DFT results

formula	symmetry	case	theory	result	expt.
ordered Zr$_{0.25}$Ti$_{0.75}$Si$_{0.75}$Ge$_{0.25}$	Pm	(001) biaxial strain, ε = -0.75%	PBE	unit-cell edge length a 5.091 Å; b 3.688 Å; c 6.763 Å; crystal density 5.123 g/cc; average nearest-neighbour interatomic distance 2.533 Å; min. Ge–1NN distance 2.507 Å	-
dolomite-type SrB$_{2}$SnO$_{6}$	R-3	(0001) biaxial strain, ε = +3%	PBE	unit-cell edge length a 5.150 Å; c 16.53 Å; crystal density 4.251 g/cc; average nearest-neighbour interatomic distance 1.589 Å; min. O–1NN distance 1.396 Å; d$_{max}$ from O to its first coordination shell 1.396 Å	unstrained SrB2SnO6 (R-3): a = 4.941, c = 16.768 Å (diffraction)
ordered In$_{0.75}$Ga$_{0.25}$P	P-4m2	(001) biaxial strain, ε = +0.8%	PBE	unit-cell edge length a 4.161 Å; c 11.63 Å; crystal density 4.437 g/cc; average nearest-neighbour interatomic distance 2.523 Å; min. P–1NN distance 2.445 Å; d$_{max}$ from P to its first coordination shell 2.574 Å	-
3C-SiC	F-43m	+3% biaxial strain in the (111) plane	PBE	unit-cell edge length a 4.458 Å; crystal density 3.009 g/cc; average nearest-neighbour interatomic distance 1.899 Å; min. C–1NN distance 1.899 Å; d$_{max}$ from C to its first coordination shell 1.941 Å; strain perpendicular to the (111) plane -0.555 %	unstrained SiC (3C, F-43m): density = 3.2 g/cm³ (300 K); unstrained SiC (β, cubic, F-43m): a = 4.36 Å (300 K)
ordered Zr$_{0.2}$Ti$_{0.8}$N	I4/m	(001) biaxial strain, ε = +1%	r2SCAN	unit-cell edge length a 6.894 Å; c 4.318 Å; crystal density 5.708 g/cc; average nearest-neighbour interatomic distance 2.111 Å; min. Ti–1NN distance 2.099 Å; d$_{max}$ from Ti to its first coordination shell 2.210 Å	-
Mg2Cr3CoO8	C2/m	-	PBE+U	unit-cell edge length a 10.24 Å; b 5.971 Å; c 5.922 Å; conventional unit-cell parameter β 125.2 degrees	-
In2GaAl2As5	R3m	-3% biaxial strain in the (11-20) plane	PBEsol	unit-cell edge length a 4.061 Å; c 49.10 Å; crystal density 5.041 g/cc; average nearest-neighbour interatomic distance 2.444 Å; min. Ga–1NN distance 2.402 Å; d$_{max}$ from Ga to its first coordination shell 2.496 Å	-
ordered MoSSe$_{0.75}$Te$_{0.25}$	P3m1	-	PBE+D3(BJ)	unit-cell edge length a 3.236 Å; c 25.05 Å; crystal density 6.408 g/cc; average nearest-neighbour interatomic distance 2.482 Å	-